Compound; Symmetry; System; experiment; Theory; Remark; Result
WMoSe3Te; Pmm2, no. 25; neutral antisite tungsten on the molybdenum sublattice (WMo) (site 1 of 2), pure-element reservoirs, 24-atom supercell; -; r²SCAN+rVV10; -; defect formation energy 0.41 eV
Ga2O3; Pbcn; (100) surface, 7.4 Å film; Ga2O3 (C2/m): electron affinity 4 eV (single crystal, (100) face, photoemission spectroscopy); r2SCAN; -; conduction band minimum below the vacuum level 3.65 eV
Hg2Zn3SeTe4; R3m, no. 160; (11-20) surface plane, 6.5 Å thick film; -; HISS; -; IP 5.92 eV
B2 VRu; Pm-3m, no. 221; nickel-on-vanadium substitution (Ni_V), sublattice concentration 1/16; -; PBEsol; -; electronic density of states near the Fermi level (within about 0.4 eV) 1.270 states/eV per atom
ilmenite-type ZnSnO3; R-3; Cd substituting for Sn, 1 in 8; -; r²SCAN+rVV10; -; "total magnetic moment per cell 2 Bohr magnetons; maximum atom-resolved spin moment 0.246 Bohr magnetons"
eta-AuSn4; Ccce, no. 68; (001) surface plane, 9.8 Å thick film; -; optB88-vdW; doubtful: it includes the strain energy of another functional's geometry; surface energy γ 0.48 J/m²
Ni2Si; Pmmn, no. 59; (010) surface plane, 9.4 Å thick film; -; r²SCAN+rVV10; -; electronic density of states near the Fermi level (within about 0.2 eV) 0.609 states/eV per atom
CdAt3; C2, no. 5; neutral vacant astatine site (VAt) (site 3 of 4), simulation box of 32 atoms; -; LDA; -; "calculated widest band gap in the vicinity of the Fermi level 0.795 eV; calculated electronic gap between occupied and empty levels 0.147 eV"